Formula  Symmetry  System  Method  Remark  Result  expt.
PdAuBi3  P2_1/m  -  r2SCAN+rVV10  -  D_calc 12.03 g/cc; energy above the lowest-energy combination of other phases 48 meV atom⁻¹; atomisation energy per atom 3.27 eV/atom; DOS(EF) 0.39 per eV per atom  -
PtAg2  Cmcm  -  r2SCAN+rVV10  -  atomic volume 16.2 Å³ per atom  -
NaNbS6  Cc  -  r2SCAN+rVV10  -  bulk modulus K 29 GPa  -
Al2Te3  I-42d  -  r²SCAN  -  net spin moment 0.00 μB/atom  -
BiTeI  P3m1  -  r2SCAN+D4  -  interlayer slip barrier per unit area 1.44 meV Å⁻²  -
Ti3N4  R-3m  -  r²SCAN  -  net spin moment 0.00 μB/atom  -
1T-NiTe2  P-3m1  -  r²SCAN  -  calculated Eg 0.00 eV  band gap = 0 eV (a metal, no gap)
Ru14B9  P-6  -  r²SCAN  -  rigidity modulus 166 GPa; E 425 GPa  -
Ni4IrPd3  P4/mmm  -  r²SCAN  -  E_f 0.06 eV/atom  -
LiBaP  P4/nmm  -  HSE  -  net spin moment 0.00 μB/atom  -
Be4TeSe3  I-42m  As on Se's site  the study of a defect (r2SCAN, along one configuration coordinate)  -  room-temperature spectral width of the acceptor emission 0.40 eV; defect Huang-Rhys factor S 7.9  -
Li2TlMgSbSe4 (21-30) surface  P6_3mc  -  r2SCAN+rVV10  -  surface energy γ 0.49 J/m²  -
CePt12  I4/mmm  -  GGA-PBEsol  -  E_f -0.23 eV/atom  -
Mg2CdBeS4 (100) surface  Pmn2_1  -  r2SCAN+rVV10  -  surface energy γ 0.68 J/m²  -
FePd3 (101) surface  P4/mmm  -  r²SCAN  -  surface energy γ 1.79 J/m²  -
Sr2ZrSnSi2O10  P2_1/c  -  HSE  -  static dielectric constant κ 15.1  -
Ca4SiTe2  I-42d  -  HSE  -  calculated smallest direct band-gap energy Eg,dir 1.77 eV; bandgap calculated with spin–orbit coupling (SOC) 1.55 eV  -
AgTaO3  R-3c  -  HSE  -  calculated smallest direct band-gap energy Eg,dir 3.62 eV; bandgap calculated with spin–orbit coupling (SOC) 3.48 eV; D_calc 9.20 g/cc; energy above the lowest-energy combination of other phases 8 meV atom⁻¹  AgTaO3 (perovskite type): density = 9.244 g/cm³ (X-ray cell volume)
Cs3SnF5  Ibam  (010) surface  r²SCAN  -  VBM depth below vacuum (semi-local functional) 4.52 eV; CBM depth below vacuum (semi-local functional) 2.03 eV  -
Na4TiO4  Cmcm  -  PBE0  -  net spin moment 0.00 μB/atom  -
Ca3CuAu6Ge4  Imm2  neutral Cu monovacancy (V_Cu), Cu-rich conditions  r²SCAN  -  E_f 0.60 eV  -
La16CuIr7O48  P-1  -  r²SCAN  -  E_f -2.42 eV/atom  -
AgBi2O2(PO4)  Pna2_1  -  r2SCAN+rVV10  -  E_f -1.65 eV/atom  -
Mg3Al4As6S8Br2  P-3m1  -  HSE  -  calculated smallest direct band-gap energy Eg,dir 2.22 eV  -
Bi3IrO6 (110) surface  Ia-3  -  r²SCAN  perhaps lowered by a distortion  surface energy γ 0.24 J/m²  -
RuGa2Al4  Cmcm  -  r²SCAN  -  E_f -0.28 eV/atom  -
Cs2PdTe2 (110) surface  Pmmn  -  r2SCAN+rVV10  -  ionisation energy 3.33 eV  -
CsLa2PS2 (0001) surface  R-3m  -  r2SCAN+rVV10  -  CBM depth below vacuum (semi-local functional) 0.41 eV; VBM depth below vacuum (semi-local functional) 1.38 eV  -
wurtzite BeTe  -  As-on-Te substitution (As_Te)  a hydrogen-like model (on r2SCAN+rVV10's band mass)  a hydrogen-like estimate  acceptor ionization energy 0.12 eV; min(ET − EV, EC − ET) for the deepest defect level 0.12 eV  -
Hf2Zr2TiC3N2  Cm  -  r²SCAN  -  net spin moment 0.00 μB/atom  -
CaMg7O8  Fm-3m  -  GGA-PBEsol  -  atomic volume 9.9 Å³ per atom  -
Mg5O4Te  Cmcm  -  r²SCAN  -  rigidity modulus 23 GPa; E 58 GPa  -